CuMnGaS3 (space group I-42d)
functional: HSE06
theoretical energy gap: 2.57 eV

A15 Nb3In, (2 1 0) slab
functional: r²SCAN
E_vac − EF: 4.10 eV

orthorhombic BaTiOF4 (space group Pbcm, no. 57)
functional: r²SCAN
V/N: 14.0 Å³ per atom
observed: volume 14.02 Å³/atom (diffraction)

monoclinic Ca4Nb25O40 (space group P2/m, no. 10)
functional: r²SCAN
formation enthalpy: -2.63 eV atom⁻¹

mullite-type Bi2Al4O9
functional: r2SCAN+rVV10
V/N: 11.8 Å³ per atom
observed: volume 11.90 Å³/atom (diffraction)

HoAsO4 (space group I41/amd)
functional: HSE06
V/N: 12.9 Å³ per atom

orthorhombic KLi2As (space group Pmmn, no. 59)
functional: r²SCAN
r2SCAN electron-phonon coupling constant λ at a doping of 0.05 holes per atom: 0.251
r2SCAN logarithmically averaged phonon energy ħω_log at a doping of 0.05 holes per atom: 25.4 meV
r2SCAN superconducting transition temperature from anisotropic theory with 0.05 holes per atom: 0.0 K
superconducting Tc at 0.05 holes/atom (r2SCAN): 0.0 K

monoclinic Cu2Al2TeS3 (space group C2, no. 5)
functional: r²SCAN
V/N: 20.3 Å³ per atom

tetragonal Zn2GeS4 (space group I-4, no. 82)
functional: HSE06
theoretical minimum direct band gap: 3.11 eV
bandgap calculated with spin–orbit coupling (SOC): 3.08 eV

rhombohedral KErTe2 (space group R-3m, no. 166)
functional: Meep, on r2SCAN+rVV10 with the gap of HSE06
WGP extinction ratio at 193 nm: 30.3 dB
transmission of the wire grid at 193 nm: 27 %

orthorhombic NbVCo (space group Amm2, no. 38), (1 1 1) slab
functional: r²SCAN
specific surface energy: 2.88 J/m2

hexagonal Zr5Al4 (space group P63/mcm, no. 193)
functional: r2SCAN+rVV10
density: 5.27 g cm⁻³
formation energy with respect to competing phases: 65 meV atom⁻¹
cohesive energy Ec: 5.43 eV atom⁻¹
density of states at the Fermi level: 0.67 per eV per atom